Simulation summary

crystal & symmetry & case & method & remark & result & observed \\
\hline
ordered SnS$_{0.5}$Se$_{0.5}$Te & P3m1, trigonal & - & DFT (LDA) & - & volume 26 A^3/atom & - \\
Ag2Al2TeS3 & C2 & - & hybrid DFT (HSE06) & - & theoretical direct gap E$_{g}$,dir 2.637 eV & - \\
BaPO3 & C2/m & - & DFT (r2SCAN) & - & theoretical direct gap E$_{g}$,dir 1.831 eV & - \\
ZnSiP$_{2}$ & P$\bar{4}$m2, tetragonal & - & DFT (PBEsol) & - & volume 19 A^3/atom & - \\
HfNbMo$_{2}$ & Fm$\bar{3}$m, cubic & - & DFT (r2SCAN) & - & mass per unit volume 11.10 g/cm³; mean nearest-neighbour (NN) spacing 2.823 angstrom; a-axis lattice constant 6.520 angstrom; average distance from the Nb site to its 8 nearest neighbors 2.823 angstrom & - \\
ordered LiBeAs$_{0.25}$P$_{0.75}$ & Imm2, orthorhombic & - & hybrid DFT (HSE06) & - & lowest optical phonon frequency at Γ (imaginary shown as negative) 101.0 cm^-1 & - \\
ordered Sr$_{0.5}$Ca$_{0.5}$Al & Amm2, orthorhombic & - & DFT (PBEsol) & - & theoretical E$_{g}$ 0.0 eV & - \\
ordered FeSn$_{0.5}$Ge$_{0.5}$ & P4/mmm, tetragonal & - & vdW-DF3-opt1 & doubtful & mean magnitude of the group velocity on the Fermi surface 1.823 10⁵ m/s & - \\
CaZnIn & C2/m, monoclinic & - & DFT (PBEsol) & - & electron-phonon coupling strength λ 0.331; electron MFP at 300 K 9.319 nm & - \\
TiPtNiZn & I-4m2 & - & DFT (r2SCAN) & - & volume 14 A^3/atom & - \\
As$_{4}$Se$_{3}$ & Pnma, orthorhombic & - & r2SCAN+D3(BJ) & - & formation enthalpy -0.1 eV atom⁻¹ & - \\
ZnPb2HgS4 & P-42m & - & PET-OMat-S (machine-learned potential) & - & lowest optical phonon frequency at Γ (imaginary shown as negative) 30.66 cm^-1 & - \\
Hf$_{2}$V$_{3}$Pt & R$\bar{3}$m, rhombohedral & -1.5% [0001] uniaxial strain & DFT (PBEsol) & - & average DOS within approximately ±0.2 eV of the Fermi level 0.830 states/eV per atom; energy difference ΔE with respect to the unstrained lattice 2.811 meV atom⁻¹; σ$_{uniaxial}$ (tensile > 0) -3.575 GPa & - \\
Cu$_{3}$PS$_{4}$ & Pmn2$_{1}$, orthorhombic & +1.6% biaxial (001) strain at constant perpendicular cell length & v2-sregTM & - & theoretical direct gap E$_{g}$,dir 1.159 eV & - \\
SrCu$_{5}$ & F$\bar{4}$3m, cubic & - & optB88-vdW & - & volume 16 A^3/atom & SrCu5 (P6/mmm): volume = 16.21 Å³/atom (diffraction) \\
Zr3WO8 & P1 & - & PET-MAD-S 1.6 (machine-learned potential) & - & Voigt–Reuss–Hill shear modulus 90.13 GPa; Hill Young's modulus E$_{H}$ 234.7 GPa; frequency of the highest optical mode at Γ in the computed cell 722.7 cm^-1; Poisson's ratio ν$_{H}$ in the Hill approximation 0.302; polycrystalline longitudinal sound velocity 6.675 km/s; isotropic aggregate V$_{S}$ 3.554 km/s & - \\
GaAl$_{6}$P$_{4}$As$_{3}$ & R3m, rhombohedral & - & DFT (r2SCAN) & - & directionally averaged hole effective mass (harmonic mean) 0.360 m_0; Voigt–Reuss–Hill shear modulus 49.25 GPa; Hill Young's modulus E$_{H}$ 123.4 GPa; elastic stiffness constant C$_{11}$ 158.2 GPa; elastic stiffness constant C$_{12}$ 50.77 GPa & - \\
Ca$_{3}$SrNb$_{2}$O$_{9}$ & P$\bar{3}$m1, trigonal & - & DFT (r2SCAN) & - & electron effective mass m* 0.74 m_0 & - \\
ordered In$_{0.75}$Al$_{0.25}$N & Pm, monoclinic & - & hybrid DFT (HSE06) & - & theoretical direct gap E$_{g}$,dir 1.437 eV & - \\
Mg$_{3}$Sr & Fm$\bar{3}$m, cubic & - & DFT (PBEsol) & - & volume 28 A^3/atom & - \\
In$_{2}$AlBN$_{4}$ & Amm2, orthorhombic & - & DFT (PBEsol) & - & lowest optical phonon frequency at Γ (imaginary shown as negative) -357.0 cm^-1 & - \\
La$_{2}$AsSe & R$\bar{3}$m, rhombohedral & - & hybrid DFT (HSE06) & doubtful: it includes the strain energy of another functional's geometry & formation enthalpy -2.1 eV atom⁻¹ & - \\
ordered Ba$_{0.5}$Ca$_{0.5}$Zn$_{0.5}$Cd$_{0.5}$ & F$\bar{4}$3m, cubic & - & PET-OMat-S (machine-learned potential) & - & volume 32 A^3/atom & - \\
MgCd7SSe7 & P3m1 & -0.5% biaxial strain in the (0001) plane & PET-OMAD-S+D3(BJ) (machine-learned potential) & without LO-TO splitting & highest phonon wavenumber at q = 0 (without LO–TO splitting) 310 cm^-1 & - \\
ordered K$_{2}$NaAs$_{0.5}$Sb$_{0.5}$ & P$\bar{6}$m2, hexagonal & - & hybrid DFT (HSE06) & - & lowest optical phonon frequency at Γ (imaginary shown as negative) 47.83 cm^-1 & - \\
ordered In$_{0.25}$Ga$_{0.75}$P$_{0.25}$Sb$_{0.75}$ & P3m1, trigonal & - & PET-OMAD-S (machine-learned potential) & - & elastic stiffness constant C$_{44}$ 21.23 GPa; Poisson's ratio ν$_{H}$ in the Hill approximation 0.296; H$_{V}$ (empirical estimate) 3.567 GPa; polycrystalline longitudinal sound velocity 3.889 km/s; isotropic aggregate V$_{S}$ 2.094 km/s; θ$_{D}$ from elastic constants 229.9 K & - \\
KCoTe$_{2}$ & R3m, rhombohedral & - & DFT (r2SCAN) & - & electron effective mass m* 0.35 m_0 & - \\
In$_{2}$Al$_{2}$N$_{3}$As & R3m, rhombohedral & - & DFT (r2SCAN) & - & volume 16 A^3/atom & - \\
I4BrF3 & Imm2 & - & rVV10 & - & electron effective mass m* 0.43 m_0 & - \\
Ga$_{3}$AsS$_{2}$ & Immm, orthorhombic & - & SevenNet-0 (machine-learned potential) & doubtful: it relaxed to a cell whose proportions differ from the given one's by over 8%; without LO-TO splitting & highest phonon wavenumber at q = 0 (without LO–TO splitting) 240 cm^-1 & - \\
AgTlS & Pnma, orthorhombic & - & DFT (r2SCAN) & - & mass per unit volume 7.842 g/cm³; mean nearest-neighbour (NN) spacing 2.722 angstrom; a-axis lattice constant 9.223 angstrom; unit-cell parameter b 4.395 angstrom; c lattice constant 7.194 angstrom; average distance from the S site to its 4 nearest neighbors 2.670 angstrom & - \\
Cd$_{2}$HgCu$_{2}$S$_{5}$ & R3m, rhombohedral & - & MACE-MPA-0 (machine-learned potential) & - & Voigt–Reuss–Hill shear modulus 17.15 GPa; Hill Young's modulus E$_{H}$ 46.63 GPa; elastic stiffness constant C$_{11}$ 78.01 GPa; elastic stiffness constant C$_{12}$ 43.03 GPa; elastic stiffness constant C$_{13}$ 38.04 GPa; elastic stiffness constant C$_{33}$ 107.0 GPa & - \\